First-principles data

| Formula | Space group | Case | Theory | Remark | Result | lab value |
|---|---|---|---|---|---|---|
| Hg3ZnTe4 | No. 160 | (11-20)-oriented surface, d_slab = 11.3 Å | HSE | - | ionization energy 5.38 eV | - |
| SbP5 | Cm | - | HSE06+D3(BJ) | - | calculated largest spacing between adjacent energy levels near the Fermi level 0.215 eV; calculated ε(lowest unoccupied) − ε(highest occupied) 0.215 eV | - |
| V4W5 | No. 139 | neutral vanadium on the W site (14-fold site), supercell of 27 atoms, under tungsten-rich conditions | DFT-LDA | doubtful: it includes the strain energy of another functional's geometry | defect formation enthalpy ΔHf 0.49 eV | - |
| MnHgSe2 | No. 166 | (11-20)-oriented surface, d_slab = 10.0 Å | HSE | - | density of electronic states g(E) within roughly 0.2 eV on either side of the Fermi level 0.199 states/eV per atom; spin polarization near the Fermi level 73.55 %; maximum spin magnetic moment on a single atom 3.977 μB | - |
| MgAg2Cu | No. 119 | (100)-oriented surface, d_slab = 9.8 Å | HSE | doubtful: it includes the strain energy of another functional's geometry | surface formation energy 0.97 J/m2 | - |
| HfGaS | No. 129 | neutral S vacancy, relative to the pure elements, supercell of 48 atoms | GGA-PBEsol | - | defect formation enthalpy ΔHf 3.89 eV | - |
| CaZn4Al2 | I4/mmm | neutral Ca vacancy, 28-atom cell | r²SCAN | - | mean outward relaxation of the nearest neighbours around the defect -0.115 Å; maximum host-atom displacement 0.176 Å | - |
| RbKTlFeO4 | I-4 | - | N12 | not the ground state | Debye characteristic temperature from elastic data 204.1 K | - |
| Y4ScAg5 | No. 123 | (101)-oriented surface, d_slab = 10.3 Å | r²SCAN | - | calculated E_gap 0.00 eV | - |
| Ga3Al4P2As5 | No. 160 | neutral As on the Ga site (site 3 of 3), supercell size: 56 atoms | r²SCAN | - | calculated largest spacing between adjacent energy levels near the Fermi level 0.243 eV; calculated ε(lowest unoccupied) − ε(highest occupied) 0.243 eV | - |
| LaPt2Ge | No. 62 | (100)-oriented surface, d_slab = 3.8 Å | r²SCAN | - | calculated E_gap 0.00 eV | - |
| CsTaP2O8 | No. 12 | - | r²SCAN | - | cell volume per atom 16.9 Å^3/atom | - |
| GeSSe | P21/c | - | HSE06+D3(BJ) | - | calculated E_gap 2.37 eV | - |
| Mg4HfSnO8 | No. 216 | In-for-Sn substitution, 1 in every 4 substituted | GGA-PBEsol | - | substitution energy E_sub 2.50 eV | - |
| Sb3GaSe6 | No. 36 | - | LMBJ | - | calculated largest spacing between adjacent energy levels near the Fermi level 0.832 eV; calculated ε(lowest unoccupied) − ε(highest occupied) 0.832 eV | - |
| Ca4Zn3Sn | R-3m | - | r2SCAN+SOC | - | density of electronic states g(E) within roughly 0.2 eV on either side of the Fermi level 0.631 states/eV per atom | - |
| RuRh4 | No. 87 | (001)-oriented surface, d_slab = 5.7 Å | GGA-PBEsol | - | density of electronic states g(E) within roughly 0.2 eV on either side of the Fermi level 1.445 states/eV per atom | - |
| InGaAl2P4 | P-4m2 | neutral In vacancy, 32-atom cell, from the pure elements | r2SCAN+D4 | - | defect formation enthalpy ΔHf 4.68 eV | - |
| VSnS2Se2 | No. 6 | 2D slab, layer count 2 | DFT-LDA | - | calculated E_gap 0.00 eV | - |
| MgCu2Zn4 | No. 166 | (0001)-oriented surface, d_slab = 12.4 Å | r²SCAN | - | surface formation energy 1.14 J/m2 | - |
| KLiHgF6 | No. 149 | neutral native K interstitial, supercell size: 27 atoms | DFT-LDA | doubtful: the average over energy may be far from the value at the Fermi level itself, and can even change the other way | density of electronic states g(E) within roughly 0.4 eV on either side of the Fermi level 0.574 states/eV per atom | - |
| HfAgZn | No. 129 | (100)-oriented surface, d_slab = 7.8 Å | MS0 | doubtful: it includes the strain energy of another functional's geometry | surface formation energy 1.65 J/m2 | - |
| AgBrCl | Cm | sheet, 1 layer | DFT-LDA | - | density of electronic states g(E) within roughly 0.2 eV on either side of the Fermi level 0.983 states/eV per atom | - |
| Li2NbF6 | No. 162 | - | GGA-PBEsol | - | cell volume per atom 10.8 Å^3/atom | volume = 10.95 Å³/atom (diffraction) |